Computed values

CdBe₂HgS₄ (I4̄2m) was studied in r2SCAN meta-GGA, where its calculated energy gap equals 2.04 eV. Within HSE06 hybrid DFT, Mg3ZnIn2P2N8 (P1) (remark: doubtful) is found to have a harmonic average of the effective mass of holes over crystal directions of 1.294 m₀. Ac2Y4O8IBr (I4/mmm) was studied in r2SCAN meta-GGA, where its CBM effective mass equals 0.87 m₀. copper(II) fluoride (Pa3̄) was studied in DFT (PBEsol), where its net magnetic moment μ equals 0.33 μB/atom. Sc₂VAsO₈ (I4̄) (uniaxial strain ε = +2% along [001]) was studied in DSH, where its calculated direct gap Eg,dir equals 5.497 eV. Within DFT-LDA, C₆H₁₆Al₂Cl₄N₂ (P1̄) (under 1.5 GPa) is found to have a harmonic average of the effective mass of holes over crystal directions of 2.417 m₀. Experiment gives Bi2Se2Te (R-3m) a volume of 29.43 Å³/atom (diffraction). Within r2SCAN+D3(BJ), Bi₂Se₂Te (R3m) is found to have a cell volume per atom of 30.8 Å^3/atom. Ag₂MgS₂ (P2₁/c) was studied in PET-OMAD-S (machine-learned potential), where its min. optical phonon freq. at Γ (imag. as negative) equals -31.36 cm-1. Ba₂PdS (Imma) was studied in HSE06 hybrid DFT, where its calculated energy gap equals 0.53 eV. Within HSE06 hybrid DFT, Lu₂AsTe (P6₃/mmc) (remark: without LO-TO splitting) is found to have a top zone-centre optical mode of 204 cm-1. Within r2SCAN+rVV10, fcc argon is found to have a cell volume per atom of 34.0 Å^3/atom. LaZrNO2 (Pmma) (on the lattice of LaTiNO2) was studied in LAK, where its CBM effective mass equals 0.52 m₀. Within DFT-LDA, Hf₆NiPt (Pm3̄) is found to have a density of states N(E) averaged over approximately EF ± 0.2 eV of 1.102 states/eV per atom. FeTe (I4/m) was studied in HSE06 hybrid DFT, where its calculated energy gap equals 0.00 eV. CsAgC2 (P42/mmc) was studied in HSE06 hybrid DFT, where its calculated direct gap Eg,dir equals 3.584 eV. tetragonal scheelite bismuth vanadate was studied in WC, where its calculated direct gap Eg,dir equals 2.246 eV. CdTiWO₆ (P3̄1c) was studied in PET-MAD-S 1.6 (machine-learned potential) (remark: without LO-TO splitting), where its top zone-centre optical mode equals 801 cm-1. Within r2SCAN+D3(BJ)-ATM, CB₄Cl₆O (R3m) (under 1 GPa) (remark: doubtful) is found to have a CBM effective mass of 1.95 m₀. Within DFT (PBEsol), MnFe₃PdNi₅ (Pmm2) is found to have a net magnetic moment μ of 1.38 μB/atom. Within r2SCAN meta-GGA, TaCo₂ (Fd3̄m) (uniaxial strain ε = -3% along [111]) is found to have a net magnetic moment μ of 0.96 μB/atom. Within r2SCAN meta-GGA, NaAgCdSeS (P3m1) (uniaxial strain ε = +3% along [11̄00]) is found to have a cell volume per atom of 23.1 Å^3/atom. In the lab, InSe (P63/mmc) shows a band gap of 1.27 eV (300 K, optical absorption). β-InSe (P63/mmc) (started as P63/mmc) was studied in optB86b-vdW, where its calculated energy gap equals 0.35 eV. Ta₄Au (I4/m) was studied in HSE06 hybrid DFT, where its cell volume per atom equals 17.9 Å^3/atom. neon (Fm3̄m) was studied in r2SCAN+D3(BJ) (remark: doubtful: two programs disagree under rVV10), where its cell volume per atom equals 17.3 Å^3/atom.